Computed values

formula & space group & functional & remark & result & experiment \\
\hline
Gd$_3$GaO$_6$ & Cmc2$_1$ & DFT-r2SCAN & without scattering by spins & lattice thermal conductivity κ$_a$ at 300 K from r2SCAN BTE calculations 4.83 W m⁻¹ K⁻¹; κ$_L$ along b at 300 K (r2SCAN, phonon BTE) 4.05 W m⁻¹ K⁻¹; phonon thermal conductivity along the c axis at 300 K from r2SCAN Boltzmann transport calculations 6.14 W m⁻¹ K⁻¹; average LTC at 300 K excluding isotope scattering, from r2SCAN Boltzmann transport calculations 5.03 W m⁻¹ K⁻¹; κ$_L$ along the highest-κ direction at 300 K (r2SCAN, BTE) 6.14 W m⁻¹ K⁻¹ & thermal conductivity = 3.2 W/(m K) (polycrystal, 98% dense, 295 K, laser flash) \\
hexagonal NiSe & P6$_3$/mmc & DFT-r2SCAN & without scattering by spins & lattice thermal conductivity κ$_a$ at 300 K from r2SCAN BTE calculations 5.53 W m⁻¹ K⁻¹; κ$_L$ along b at 300 K (r2SCAN, phonon BTE) 5.53 W m⁻¹ K⁻¹; phonon thermal conductivity along the c axis at 300 K from r2SCAN Boltzmann transport calculations 5.38 W m⁻¹ K⁻¹; average LTC at 300 K excluding isotope scattering, from r2SCAN Boltzmann transport calculations 5.66 W m⁻¹ K⁻¹; κ$_L$ along the highest-κ direction at 300 K (r2SCAN, BTE) 5.53 W m⁻¹ K⁻¹ & - \\
ScAl(BO$_3$)$_2$ & R-3 & DFT-r2SCAN & - & lattice thermal conductivity κ$_a$ at 300 K from r2SCAN BTE calculations 22.80 W m⁻¹ K⁻¹; κ$_L$ along b at 300 K (r2SCAN, phonon BTE) 22.80 W m⁻¹ K⁻¹; phonon thermal conductivity along the c axis at 300 K from r2SCAN Boltzmann transport calculations 19.77 W m⁻¹ K⁻¹; Λ$_{50}$ at 300 K (phonon BTE, r2SCAN) 44.8 nm; average LTC at 300 K excluding isotope scattering, from r2SCAN Boltzmann transport calculations 21.98 W m⁻¹ K⁻¹; τ$_{4ph}$⁻¹/τ$_{tot}$⁻¹ for heat-carrying modes (r2SCAN-BTE, T = 300 K) 3.1 % & - \\
MgAl$_2$GeN$_4$ & I-42m & DFT-r2SCAN & - & lattice thermal conductivity κ$_a$ at 300 K from r2SCAN BTE calculations 93.58 W m⁻¹ K⁻¹; κ$_L$ along b at 300 K (r2SCAN, phonon BTE) 93.58 W m⁻¹ K⁻¹; phonon thermal conductivity along the c axis at 300 K from r2SCAN Boltzmann transport calculations 89.98 W m⁻¹ K⁻¹; Λ$_{50}$ at 300 K (phonon BTE, r2SCAN) 192.2 nm; average LTC at 300 K excluding isotope scattering, from r2SCAN Boltzmann transport calculations 104.70 W m⁻¹ K⁻¹; τ$_{4ph}$⁻¹/τ$_{tot}$⁻¹ for heat-carrying modes (r2SCAN-BTE, T = 300 K) 1.5 % & - \\
CaGeO3 perovskite & Pnma & DFT-r2SCAN & - & lattice thermal conductivity κ$_a$ at 300 K from r2SCAN BTE calculations 8.86 W m⁻¹ K⁻¹; κ$_L$ along b at 300 K (r2SCAN, phonon BTE) 9.28 W m⁻¹ K⁻¹; phonon thermal conductivity along the c axis at 300 K from r2SCAN Boltzmann transport calculations 8.38 W m⁻¹ K⁻¹; Λ$_{50}$ at 300 K (phonon BTE, r2SCAN) 32.0 nm; average LTC at 300 K excluding isotope scattering, from r2SCAN Boltzmann transport calculations 8.94 W m⁻¹ K⁻¹; τ$_{4ph}$⁻¹/τ$_{tot}$⁻¹ for heat-carrying modes (r2SCAN-BTE, T = 300 K) 6.6 % & - \\
GaAlTeO6 & P-421m & DFT-r2SCAN & - & lattice thermal conductivity κ$_a$ at 300 K from r2SCAN BTE calculations 21.91 W m⁻¹ K⁻¹; κ$_L$ along b at 300 K (r2SCAN, phonon BTE) 21.91 W m⁻¹ K⁻¹; phonon thermal conductivity along the c axis at 300 K from r2SCAN Boltzmann transport calculations 24.80 W m⁻¹ K⁻¹; Λ$_{50}$ at 300 K (phonon BTE, r2SCAN) 89.5 nm; average LTC at 300 K excluding isotope scattering, from r2SCAN Boltzmann transport calculations 23.35 W m⁻¹ K⁻¹; τ$_{4ph}$⁻¹/τ$_{tot}$⁻¹ for heat-carrying modes (r2SCAN-BTE, T = 300 K) 2.4 % & - \\
BaCd$_2$Sb$_2$ & P6$_3$/mmc & DFT-r2SCAN & without scattering by electrons; metallic, and in good metals electrons carry most of the heat; the lattice part leaves out scattering by electrons, so may be too high & lattice thermal conductivity κ$_a$ at 300 K from r2SCAN BTE calculations 2.25 W m⁻¹ K⁻¹; κ$_L$ along b at 300 K (r2SCAN, phonon BTE) 2.25 W m⁻¹ K⁻¹; phonon thermal conductivity along the c axis at 300 K from r2SCAN Boltzmann transport calculations 1.62 W m⁻¹ K⁻¹; average LTC at 300 K excluding isotope scattering, from r2SCAN Boltzmann transport calculations 2.05 W m⁻¹ K⁻¹; κ$_L$ along the highest-κ direction at 300 K (r2SCAN, BTE) 2.25 W m⁻¹ K⁻¹ & - \\
corundum-type Mg4Ta2O9 & P-3c1 & DFT-r2SCAN & - & lattice thermal conductivity κ$_a$ at 300 K from r2SCAN BTE calculations 7.55 W m⁻¹ K⁻¹; κ$_L$ along b at 300 K (r2SCAN, phonon BTE) 7.55 W m⁻¹ K⁻¹; phonon thermal conductivity along the c axis at 300 K from r2SCAN Boltzmann transport calculations 8.50 W m⁻¹ K⁻¹; Λ$_{50}$ at 300 K (phonon BTE, r2SCAN) 71.0 nm; average LTC at 300 K excluding isotope scattering, from r2SCAN Boltzmann transport calculations 7.94 W m⁻¹ K⁻¹; τ$_{4ph}$⁻¹/τ$_{tot}$⁻¹ for heat-carrying modes (r2SCAN-BTE, T = 300 K) 3.4 % & - \\